Simulation summary

lithium peroxide (C2/m, no. 12)
functional: HISS
calculated bandgap energy: 6.42 eV
expt.: LiO (P63/mmc): optical gap 3.0 eV (powder, 295 K, UV/Vis diffuse reflectance)

V₃CrMo (Cmcm, no. 63)
functional: DFT (r2SCAN)
remark: doubtful
mean nearest-neighbour (NN) spacing: 2.548 Å